Calculated properties

Within DFT (PBEsol), the Pt4Sc5Mg (101) surface (P4/mmm, tetragonal) (slab thickness = 9.8 Å) is found to have a work function Φ of 3.95 eV.
Within r2SCAN meta-GGA, Ba2Si3 (Cmcm) is found to have a ΔEf of -0.47 eV per atom.
Within r2SCAN+D3(BJ), the neutral Va_Ga defect (site 4 of 6) in Ga6PSb5 (P3m1, trigonal) (36-atom cell, μi = μi(pure element)) (remark: doubtful) is found to have a defect formation energy of 2.19 eV.
the SnLaO (100) surface (P4/nmm, tetragonal) (slab thickness = 10.1 Å) was studied in r2SCAN meta-GGA, where its surface formation energy equals 0.74 J/m2.
The (11-20) surface of Na2LiCoH6 (P-3m1) (10.0 Å film) was studied in TM, where its IP equals 4.33 eV.
Within DFT-LDA, the (100) surface of VCo2NiSi5 (Imm2) (7.5 Å film) is found to have a work function Φ of 4.78 eV.
Mg4Ag3Al (P4/mmm) was studied in r2SCAN meta-GGA, where its cell length a equals 3.367 Å, its c equals 12.87 Å, its ρ_calc equals 5.095 g/cm³, its average nearest-neighbor distance ⟨dNN⟩ equals 2.858 Å and its mean nearest-neighbour (NN) distance of aluminum for a coordination number of 8 equals 2.898 Å.
Within MACE-MPA-0 (machine-learned potential), RuSbAs (P21/c) (remark: without LO-TO splitting) is found to have a highest-frequency Γ mode without LO–TO splitting of 230 1/cm.
Within r2SCAN meta-GGA, AlCoAg2F7 weberite is found to have a maximum spin magnetic moment on a single atom of 2.697 μB.
The neutral Va_S defect (next to 1 Ag and 3 Ni) in AgNi6S8 (R-3, rhombohedral) (supercell of 30 atoms) was studied in r2SCAN meta-GGA, where its average outward displacement of the defect's nearest neighbors equals -0.450 Å and its maximum displacement of a host atom from its unrelaxed position equals 1.771 Å.
Within PET-MAD-S 1.6 (machine-learned potential), Ca2IrRhGa (C2) is found to have a volume of 20.4 A^3/atom.
The Cd_Au defect in AuTa4SiC2 (P-6m2, hexagonal) (1 out of 4) was studied in DFT (PBEsol), where its substitution energy equals 0.53 eV.
Within HSE06 hybrid DFT, the CuFrO (100) surface (Cmcm, orthorhombic) (slab thickness = 15.2 Å) is found to have an IP of 3.04 eV.
Within DFT-LDA, Al substituting for Hg (site 1 of 2) in CuHg2GaS4 (I-4) (1 in 8) (remark: doubtful: it includes the strain energy of another functional's geometry) is found to have a substitution energy of -1.07 eV.
Within DFT (PBEsol), the Ga_Mg defect in Sn2ZnMgAs4 (I-4, tetragonal) (1 out of 5) is found to have a calculated HOMO-LUMO energy gap ΔEHL of 0.000 eV.
Within DFT-LDA, the RhRuSrP2 (100) surface (I-4m2, tetragonal) (slab thickness = 5.9 Å) is found to have a near-Fermi-level density of states (DOS, window half-width ≈ 0.2 eV) of 0.707 states/eV per atom.
Within HSEsol, the BiScSe3 (010) surface (P21/m, monoclinic) (slab thickness = 3.9 Å) is found to have a calculated energy band gap of 2.50 eV.
The neutral N_i defect in Pt2IrY3Mg3 (P31m, trigonal) (27-atom cell, μi = μi(pure element)) was studied in DFT (PBEsol), where its defect formation energy equals -1.25 eV.
Within PET-MAD-S 1.6+D3(BJ) (machine-learned potential), the neutral Va_Se defect (next to 1 Pd and 2 Sn) in SnPdSe4 (C2/m, monoclinic) (36-atom cell, μi = μi(pure element)) is found to have a defect formation energy of 1.11 eV.
Within DFT (PBEsol), CrRh2Sn (I4/mmm) is found to have a cell length a of 4.031 Å and a c of 7.246 Å. Measurements on it find a = 4.09, c = 7.16 Å.
the RhCaN (110) surface (P4/mmm, tetragonal) (slab thickness = 5.0 Å) was studied in r2SCAN meta-GGA, where its calculated energy band gap equals 0.00 eV.
Within HSE06 hybrid DFT, the neutral Ni_Al defect in AlGa3Ni3Pd (R3, rhombohedral) (32-atom cell, μi = μi(pure element)) (remark: doubtful: it includes the strain energy of another functional's geometry) is found to have a defect formation energy of 2.43 eV.
Within DFT-LDA, a nanosheet of GaIn7Se8 (Cm, monoclinic) (2L) is found to have a calculated lowest direct bandgap of 0.966 eV.
The (100) surface of Ga5As2Sb3 (I-4m2) (8.4 Å film) was studied in HSE06 hybrid DFT, where its surface formation energy equals 0.54 J/m2.